Calculated properties

CdSnZn2Te4 (space group Aem2) was studied in SevenNet-l3i5 (machine-learned potential), where its V/N equals 34.9 Å³/atom.
Mn5Fe2Pd7 (space group P4/mmm) was studied in r²SCAN (remark: not the ground state), where its V/N equals 14.8 Å³/atom.
Within r²SCAN, Ba₂Pt₂Au₂BiAsSb₂ (space group Pm, no. 6) is found to have a V/N of 25.2 Å³/atom.
C₉H₉ClN₂O₂ (space group P-1, no. 2) ((001)-plane biaxial strain: +0.8%) was studied in rVV10, where its V/N equals 9.7 Å³/atom. In the lab, unstrained C9H9ClN2O2 (P-1) shows a volume of 10.20 Å³/atom (298 K, diffraction).
Within PET-OMat-S (machine-learned potential), Ti₆Al₂P (space group P-62m, no. 189) is found to have a V/N of 16.4 Å³/atom.
KTlInF7 (space group Amm2) was studied in GGA-PBEsol, where its V/N equals 15.7 Å³/atom.
C₂H₇N₃S₂ (space group P-1, no. 2) (at a pressure of 3 GPa) was studied in r²SCAN+D3(BJ), where its V/N equals 8.6 Å³/atom.
Within SevenNet-0+D3(BJ) (machine-learned potential), CsNa₂TaSe₃O (space group Cm, no. 8) is found to have a V/N of 28.4 Å³/atom.